| Compound | Symmetry | System | Functional | Remark | Volume [Å³/atom] | measured |
|---|---|---|---|---|---|---|
| monoclinic Al4Cu4PdSn | #8 | ε_biax = +0.5% in the (001) plane | PET-OMat-S (machine-learned potential) | - | 15.4 | - |
| rhombohedral HfLi2MoO6 | #146 | uniaxial strain ∥ [0001]: -0.5% | PBEsol | - | 10.5 | - |
| monoclinic Ga3GdO6 | #8 | ε_biax = +2.4% in the (001) plane | PBE | - | 13.1 | - |
| rhombohedral ordered Si0.5Sn0.5 | #166 | - | r²SCAN | - | 27.1 | - |
| Li2InPb | Fm-3m | - | PBEsol | - | 20.1 | - |
| tetragonal ordered W0.5Mo0.5O3 | #99 | - | PBEsol | - | 13.9 | - |
| L12 PtNi3 | Pm-3m | at 4 GPa | TPSS | - | 11.7 | - |
| rhombohedral AlGaO6Sc2 | #146 | - | PBE | - | 10.6 | - |
| Sn2Ge2SSe3 | Pm | at 3 GPa | rev-vdW-DF2 | - | 23.0 | - |
| GeZrO4 | Cmmm | - | MACE-MPA-0 (machine-learned potential) | - | 11.5 | GeZrO4 (I41/a): volume 10.41 Å³/atom (diffraction) |
| orthorhombic Ga2LaPd | #65 | - | PBE | - | 21.7 | - |
| tetragonal Fe2NiPd | #123 | ε_biax = +3% in the (001) plane | MACE-MPA-0 (machine-learned potential) | - | 13.1 | - |
| GaAlO3 | R3c | - | rev-vdW-DF2 | - | 9.3 | - |
| hexagonal NiSe | P63/mmc | at 7.5 GPa | SCAN | - | 14.2 | NiSe (P63/mmc) at ambient pressure: volume 15.55 Å³/atom (diffraction) |
| tetragonal PbSeSnTe | #123 | - | PBEsol | - | 30.1 | - |
| cubic zinc monosulfide (ZnS) | #225 | at p = 12 GPa | PET-MAD-S 1.6 (machine-learned potential) | - | 14.7 | ZnS (4-layer polytype, P63mc) at ambient pressure: volume 19.81 Å³/atom (diffraction) |
| orthorhombic Si2TiV | #65 | at p = 4 GPa | PET-MAD-S 1.6 (machine-learned potential) | - | 13.2 | - |
| Mg2PbP2 | P-4m2 | - | PBE | - | 22.3 | - |
| rhombohedral Be2S3Se2Zn3 | #160 | - | WC | - | 18.7 | - |
| tetragonal Au2I6LiSb | #83 | - | PBE | - | 38.5 | - |
| InGaAl4N6 | Cm | +1.6% biaxial strain in the (100) plane | PET-OMAD-S+D3(BJ) (machine-learned potential) | - | 11.4 | - |
| chalcopyrite cadmium tin diarsenide | - | - | PBEsol | - | 28.0 | - |
| MoTa3O8 | Cm | at 6 GPa | r²SCAN | - | 12.9 | - |
| monoclinic ordered WS0.5Se1.5 | #11 | - | GFN1-xTB (tight binding) | - | 18.4 | - |
| gamma-NOTa | - | uniaxial strain ∥ [100]: +1.6% | PBEsol | - | 13.5 | unstrained NOTa (C2/m): volume 13.51 Å³/atom (diffraction) |
| triclinic GeS12Si2Sn3 | #1 | - | PBE | - | 26.2 | - |
| monoclinic O7SiY2Zr | #8 | - | PBEsol | - | 14.5 | - |
| monoclinic Al6Ta5Ti | #10 | at p = 12 GPa | PET-OMat-S (machine-learned potential) | - | 15.5 | - |
| tetragonal FeMn | #123 | - | PBE | doubtful | 10.6 | - |
| InGaTe2 | R3m | - | SevenNet-l3i5+D3(BJ) (machine-learned potential) | - | 32.5 | - |
| orthorhombic aluminum orthoniobate (AlNbO4) | #65 | - | r²SCAN | - | 10.3 | - |
| cubic FeRu | #221 | - | PBEsol | - | 12.3 | - |